First-principles data

tetragonal ThRu2Si2 in I4/mmm, #139 by r2SCAN => mean atomic volume 17.3 A^3/atom
K2Au7As4 in C2 by r2SCAN => mean atomic volume 26.6 A^3/atom
orthorhombic CoSbAs in Fdd2, #43 by PBE => mean atomic volume 17.9 A^3/atom
triclinic GeO2 in P1, #1 by PBE => mean atomic volume 24.9 A^3/atom [measured: GeO2 (P42/mnm): volume = 9.26 Å³/atom (diffraction)]
MnF in R-3m by r²SCAN+U => mean atomic volume 14.4 A^3/atom
antiperovskite Tm3InN by PBE => mean atomic volume 21.2 A^3/atom [measured: volume = 20.87 Å³/atom (diffraction)]
tetragonal Ti3Zn2 in I4/mmm, #139 by PBE => mean atomic volume 16.0 A^3/atom
BaCuF2 in Fm-3m by PBE => mean atomic volume 17.7 A^3/atom
orthorhombic Na3AgS2 in Ibam, #72 by r²SCAN+rVV10 => mean atomic volume 22.6 A^3/atom [measured: volume = 23.06 Å³/atom (diffraction)]
GdSeF in P4/nmm by r2SCAN => mean atomic volume 18.3 A^3/atom
AgScP2Se6 in P-31c by HSEsol => mean atomic volume 24.6 A^3/atom
CoAlSi in P4/nmm by r2SCAN => mean atomic volume 13.2 A^3/atom
monoclinic KSb(PO4)2 in C2/m, #12 by r2SCAN => mean atomic volume 14.2 A^3/atom
triclinic Na3Fe5O8 in P1, #1 by r2SCAN => mean atomic volume 12.8 A^3/atom
rhombohedral MgNb2H6 in R-3m, #166 by r2SCAN => mean atomic volume 7.9 A^3/atom
tetragonal NaOH in I4/mmm, #139 by r²SCAN+rVV10 => mean atomic volume 17.4 A^3/atom [measured: NaOH (P21/m): volume = 10.98 Å³/atom (diffraction)]
monoclinic SbSCl9 in C2/m, #12 by r²SCAN+D4 => mean atomic volume 29.1 A^3/atom
MgS in P42/mnm by PBE => mean atomic volume 24.1 A^3/atom [measured: MgS (Fm-3m): volume = 17.61 Å³/atom (diffraction)]
monoclinic Cs2AgPS4 in P21/m, #11 by r²SCAN+rVV10 => mean atomic volume 30.3 A^3/atom
C6H3N2Br5 in P1 by PBE+D3 => mean atomic volume 18.7 A^3/atom
CsTaBr6 in R-3 by PBE => mean atomic volume 39.3 A^3/atom
tetragonal CsNa2MnS4 in I-42m, #121 by PBE => mean atomic volume 28.4 A^3/atom
hexagonal Zr5Sn3 in P63/mcm, #193 by PBE => mean atomic volume 22.9 A^3/atom
tetragonal La2InGa2 in P4/mbm, #127 by r2SCAN => mean atomic volume 26.5 A^3/atom
tetragonal ordered Li2PdSn0.5Si0.5 in P-4m2, #115 by r2SCAN => mean atomic volume 14.3 A^3/atom
orthorhombic TlHg3O2F3 in Cmc21, #36 by r²SCAN+rVV10 => mean atomic volume 16.4 A^3/atom
high quartz (SiO2) by r2SCAN => mean atomic volume 13.7 A^3/atom [measured: volume = 13.23 Å³/atom (diffraction)]
tetragonal KLaO2 in I41/amd, #141 by r2SCAN => mean atomic volume 18.1 A^3/atom [measured: KLaO2 (R-3m): volume = 18.49 Å³/atom (diffraction)]
Na3Cr3Ti2O10 in Cm by r2SCAN => mean atomic volume 11.5 A^3/atom
rock-salt CsH in Fm-3m by r2SCAN => mean atomic volume 32.5 A^3/atom [measured: volume = 32.40 Å³/atom (diffraction)]
orthorhombic KSrCl3 in Cmcm, #63 by r²SCAN+rVV10 => mean atomic volume 29.7 A^3/atom
triclinic Mn2(SO4)3 in P-1, #2 by r²SCAN+U => mean atomic volume 12.8 A^3/atom